Calculated properties

Calculations on a (11-20)-oriented ordered Ga<sub>0.5</sub>Al<sub>0.5</sub>N surface (P3m1) (6.3 Å thick film) with PBE0@PBE yield an ionization potential of 7.11 eV. With HSE06@PBE, we obtain for a neutral Te vacancy defect (VTe) (next to 2 Bi and 1 Sb) in a sheet of BiSbTe<sub>3</sub> (cell size N<sub>atoms</sub> = 20) (remark: doubtful) an ionization potential of 4.78 eV. Calculations on a nanosheet of ordered Hf<sub>0.75</sub>Ti<sub>0.25</sub>S<sub>2</sub> (P-3m1) (1-layer) with GGA-PBE yield an ionization potential of 6.37 eV. Calculations on a nanosheet of ordered GaSe<sub>0.25</sub>S<sub>0.75</sub> (Cm) (2 layers thick) with HSE03 (remark: doubtful) yield an ionization potential of 6.27 eV. With PW91, we obtain for a (10-10)-oriented SnO<sub>2</sub> surface (P3<sub>1</sub>21) (7.6 Å thick film) an ionization potential of 6.98 eV. In the lab, SnO2 (rutile, P42/mnm) shows an ionisation energy of 8.5 eV. With GGA-PBE, we obtain for the (100) surface of Li2CN2 (I4/mmm) (7.4 Å film) an ionization potential of 4.95 eV. With HSE06@PBE, we obtain for a (11-20)-oriented ordered Na<sub>0.5</sub>K<sub>0.5</sub>Cl surface (R-3m) (4.3 Å thick film) an ionization potential of 7.26 eV. Calculations on a (010)-oriented ordered Hf<sub>0.5</sub>Zr<sub>0.5</sub>O<sub>2</sub> surface (Pc) (5.0 Å thick film) with GGA-PBEsol yield an ionization potential of 7.24 eV. Calculations on a (010)-oriented cotunnite-type CaH<sub>2</sub> surface (Pnma) (5.3 Å thick film) with PBE0@PBE yield an ionization potential of 5.30 eV. Calculations on the (11-20) surface of InGaPAs (R3m) (6.1 Å film) with LDA yield an ionization potential of 5.30 eV. Calculations on a sheet of Sn4SSe7 (Pm) (2 layers) with PBE+D3(BJ) (remark: doubtful) yield an ionization potential of 5.99 eV. With HSE06@PBE, we obtain for a (110)-oriented vacancy-ordered double perovskite Cs<sub>2</sub>HfCl<sub>6</sub> surface (10.9 Å thick film) an ionization potential of 8.12 eV. With PBE0@PBE, we obtain for the (100) surface of PbSnSe2 (P4/nmm) (8.7 Å film) an ionization potential of 5.08 eV. Calculations on a nanosheet of ordered Hf<sub>0.25</sub>Zr<sub>0.75</sub>Se<sub>2</sub> (P-3m1) (3 layers thick) with rev-vdW-DF2 yield an ionization potential of 5.69 eV. With GGA-PBE, we obtain for the (11-20) surface of ferroelectric LiTaO3 (R3c) (10.3 Å film) an ionization potential of 6.80 eV. With HSE06@PBE, we obtain for a (11-20)-oriented Li<sub>2</sub>NbBiO<sub>6</sub> surface (R-3) (7.8 Å thick film) an ionization potential of 8.35 eV. Calculations on a neutral Se-on-Te antisite in a sheet of InGaSeTe (36-atom cell) with r2SCAN+rVV10 (remark: doubtful) yield an ionization potential of 5.31 eV. Calculations on a sheet of Al2TeS with WC (remark: doubtful) yield an ionization potential of 4.84 eV. Calculations on the (110) surface of half-Heusler ZrCoSb (F-43m) (4.3 Å film) with GGA-PBE yield an ionization potential of 3.84 eV. Calculations on a (100)-oriented Zn<sub>3</sub>SSe<sub>2</sub> surface (Cmc2<sub>1</sub>) (17.6 Å thick film) with HSE06@PBE yield an ionization potential of 6.51 eV. With HSE06@PBE, we obtain for a nanosheet of InB<sub>2</sub>N<sub>3</sub> (R-3c) (2 layers thick) an ionization potential of 6.26 eV. Calculations on a sheet of PbBr2 with WC yield an ionization potential of 6.96 eV. With GGA-PBE, we obtain for a (11-20)-oriented TiSiC<sub>2</sub> surface (P3m1) (4.9 Å thick film) an ionization potential of 4.22 eV. Calculations on a (11-20)-oriented CuInSe<sub>2</sub> surface (P3m1) (8.1 Å thick film) with PBE+D3(BJ) yield an ionization potential of 5.07 eV. In experiments on CuInSe2 (I-42d), the ionisation energy is 5.65 eV (single crystal, (011) face, photoelectron spectroscopy).